{"compound": "cubic MnIr₃", "space_group": "Pm3̄m", "method": "PBEsol", "length of lattice vector a [angstrom]": 3.775, "crystallographic density D_x [g/cc]": 19.49, "mean nearest-neighbour distance [angstrom]": 2.670, "mean bond length at the Mn site for 12-fold coordination [angstrom]": 2.670}
{"compound": "monoclinic ordered In₀.₂₅Al₀.₇₅As₀.₂₅Sb₀.₇₅", "space_group": "Pm", "system": "Te_Sb (next to 2 Al and 2 In), on 1 of 12 sublattice sites", "method": "r2SCAN", "length of lattice vector a [angstrom]": 7.543, "lattice parameter b [angstrom]": 4.357, "cell length c [angstrom]": 7.553, "doped-site bond distance d_avg, averaged over the 4 nearest neighbours [angstrom]": 2.811, "atomic volume change ΔΩ/Ω_0 [%]": 0.683}
{"compound": "BaSrTiNbO6", "space_group": "F-43m", "system": "Y substituting for Sr, 1 in 4", "method": "PBEsol", "length of lattice vector a [angstrom]": 7.984, "atomic volume change ΔΩ/Ω_0 [%]": 0.013}
{"compound": "trigonal LaZnIn", "space_group": "P31m", "system": "Cd_Zn (next to 3 In and 6 La), on 1 of 9 sublattice sites", "method": "r2SCAN", "length of lattice vector a [angstrom]": 7.602, "cell length c [angstrom]": 4.567, "doped-site bond distance d_avg, averaged over the 9 nearest neighbours [angstrom]": 3.179, "atomic volume change ΔΩ/Ω_0 [%]": 1.275}
{"compound": "Ag3Cu", "space_group": "P-6m2", "system": "Pt substituting for Cu, 1 in 9", "method": "r2SCAN", "remark": "doubtful: the k-mesh, or the interpolation on it, may be too coarse", "length of lattice vector a [angstrom]": 2.827, "cell length c [angstrom]": 9.271}
{"compound": "tetragonal MgAu₅As", "space_group": "P4/mmm", "system": "Ag_Au (10-fold site), on 1 of 20 sublattice sites", "method": "r2SCAN", "length of lattice vector a [angstrom]": 4.130, "cell length c [angstrom]": 7.622, "doped-site bond distance d_avg, averaged over the 10 nearest neighbours [angstrom]": 2.907, "atomic volume change ΔΩ/Ω_0 [%]": -0.052}
{"compound": "BaTiPt", "space_group": "P4/nmm", "system": "Au substituting for Pt, 1 in 8", "method": "r2SCAN", "length of lattice vector a [angstrom]": 4.582, "cell length c [angstrom]": 7.577, "doped-site bond distance d_avg, averaged over the 4 nearest neighbours [angstrom]": 2.672, "atomic volume change ΔΩ/Ω_0 [%]": 0.108}
{"compound": "hexagonal Nb₄AuAlC₂", "space_group": "P6̄m2", "method": "r2SCAN", "length of lattice vector a [angstrom]": 3.146, "cell length c [angstrom]": 13.81, "crystallographic density D_x [g/cc]": 8.690, "mean nearest-neighbour distance [angstrom]": 2.355, "closest atom–atom distance [angstrom]": 2.169}
{"compound": "rhombohedral Li₄Pt₃Si", "space_group": "R32", "system": "Sb_Si, on 1 of 4 sublattice sites", "method": "r2SCAN", "length of lattice vector a [angstrom]": 7.004, "cell length c [angstrom]": 16.46, "doped-site bond distance d_avg, averaged over the 10 nearest neighbours [angstrom]": 2.705, "atomic volume change ΔΩ/Ω_0 [%]": 3.231}
{"compound": "orthorhombic YMnGe", "space_group": "Pnma", "method": "r2SCAN", "length of lattice vector a [angstrom]": 7.050, "lattice parameter b [angstrom]": 4.147, "cell length c [angstrom]": 8.200, "experiment": "a = 7.043, b = 4.107, c = 8.17 Å (diffraction, on the paper's own axes)"}
{"compound": "rhombohedral Mg₂MoInO₆", "space_group": "R3", "method": "r2SCAN", "length of lattice vector a [angstrom]": 5.222, "cell length c [angstrom]": 14.08}
{"compound": "tetragonal ScPd₇P₂", "space_group": "I4/mmm", "method": "r2SCAN", "length of lattice vector a [angstrom]": 3.973, "cell length c [angstrom]": 19.48}